DFT results

Calculations on montroydite (mercury oxide) (-0.8% (010) biaxial strain) with LMBJ yield an average electron effective mass of 1.27 m_e.
With DFT-HSE06, we obtain for PtRhNiAl3 [No. 99] (-1.2% uniaxial strain parallel to [110]) a mean density of states in a window of roughly ±0.2 eV centred on EF of 0.236 states/eV per atom, a strain energy per atom of 1.219 meV per atom and a σ (uniaxial, tension positive) of -2.049 GPa.
With SevenNet-0 (machine-learned potential), we obtain for Sc2Sn2O7 [No. 12] a bulk modulus K of 111 GPa.
Calculations on In2Al2BP5 [No. 8] (-1.2% (010) biaxial strain) with DFT-PBEsol yield a volume per atom of 19.8 Å3/atom.
With vdW-DF3-opt1, we obtain for CrCoTe [No. 63] (4 GPa) a computed energy gap of 0.00 eV.
Calculations on C6H12N4O8Sn [No. 2] with HSE06+D3(BJ) yield a computed energy gap of 4.10 eV.
With PET-MAD-S 1.6 (machine-learned potential), we obtain for Rb2PbHfSe4 [No. 2] (P-1-ordered) a GH of 21.47 GPa, a Young's modulus (Voigt–Reuss–Hill average) of 54.01 GPa, a highest Gamma-point phonon wavenumber of the calculated cell of 198.8 cm^-1, an energy relative to the ordered P2/m structure of -26.99 meV per atom, a VRH Poisson's ratio of 0.258 and a longitudinal sound velocity vl (polycrystalline) of 3.317 km/s.
Calculations on BeMg3S4 [No. 121] with DFT-r2SCAN yield an E_form of -1.51 eV per atom.
Calculations on Ba2NiO3F [No. 129] with DFT-HSE06 (remark: without LO-TO splitting) yield a highest optical phonon frequency at Γ of 510 cm^-1.
With SevenNet-l3i5 (machine-learned potential), we obtain for Mo4WAl [C2/m] (+1% biaxial strain in the (001) plane) a strain energy per atom of 2.557 meV per atom and a mean in-plane stress (negative in compression) of 2.596 GPa.
Calculations on Hf5RhRu4 [No. 123] with MACE-MPA-0 (machine-learned potential) yield a GH of 73.59 GPa, a Young's modulus (Voigt–Reuss–Hill average) of 194.9 GPa, a C11 of 303.3 GPa, a C12 of 127.8 GPa, a C13 of 131.6 GPa and a C33 of 279.4 GPa.
With DFT (LDA), we obtain for Pt4Co4Ga [No. 139] a mean density of states in a window of roughly ±0.2 eV centred on EF of 1.019 states/eV per atom, an electron spin polarization in an energy window around EF of -49.56 %, a highest spin magnetic moment among all atomic sites of 1.653 Bohr magnetons, a magnetocrystalline anisotropy per atom (positive favours an easy axis over an easy plane) of 0.391 meV per atom, a Ku of 4.957 MJ/m³ and a local orbital moment on the most magnetic species of 0.059 Bohr magnetons.
With DFT-r2SCAN, we obtain for wurtzite zinc telluride [No. 186] (-1% uniaxial strain parallel to [11-20]) a computed lowest direct band-gap energy E_dir of 1.806 eV. As measured, ZnTe (P63mc) has a band gap of 2.3 eV (nanostructure, micro-photoluminescence of single nanowires at room temperature).
With DFT-PBEsol, we obtain for CrHfF6 [No. 139] a lattice constant a of 5.630 Å, a c-axis length of 8.557 Å, a mass density of 4.217 g/cm3, an avg. NN distance rNN of 1.974 Å, a distance from chromium to the closest atom in its first coordination shell of 1.979 Å and a maximum distance from Cr to its first-shell neighbors of 1.979 Å.
Calculations on WV2S2Se4 [No. 156] (under +4.5% shear between [11-20] and [1-100]) with r2SCAN+D3(BJ) yield an avg. NN distance rNN of 2.439 Å, a distance from tungsten to the closest atom in its first coordination shell of 2.407 Å and a maximum distance from W to its first-shell neighbors of 2.448 Å.
Calculations on Ni3CuInBi [No. 187] with DFT-HSE06 yield a computed energy gap of 0.00 eV.
With DFT-r2SCAN, we obtain for NaFeAlH6 [No. 149] (-0.75% (0001) biaxial strain) an average electron effective mass of 1.08 m_e.
With SevenNet-l3i5 (machine-learned potential), we obtain for Ba2LuO3F [No. 129] a C44 of 30.87 GPa, a VRH Poisson's ratio of 0.289, a longitudinal sound velocity vl (polycrystalline) of 4.382 km/s, a polycrystalline transverse sound velocity of 2.386 km/s and a ΘD (elastic) of 299.5 K.
Calculations on L12 CrPd3 (+1.6% (001) biaxial strain) with r2SCAN+rVV10 yield a net magnetization of 0.00 μB/atom.
With DFT-PBEsol, we obtain for Mg4CdS3Se2 [R3m] an average electron effective mass of 0.31 m_e.
With DFT-PBEsol, we obtain for MnCoPt2Ni2 [No. 10] (remark: without LO-TO splitting) a highest optical phonon frequency at Γ of 285 cm^-1.
With DFT-r2SCAN, we obtain for ordered Hf0.5Zr0.5O2 [No. 141] an E_form of -3.80 eV per atom.
Calculations on CsRb2CdF5 [No. 71] (-2.25% biaxial strain in (100), no Poisson relaxation) with GLLB-SC (remark: doubtful) yield a direction-averaged hole mass mh (harmonic mean) of 2.074 m_e.
Calculations on InB3N2As2 [No. 25] with r2SCAN+D3(BJ) (remark: doubtful) yield a direction-averaged hole mass mh (harmonic mean) of 0.392 m_e.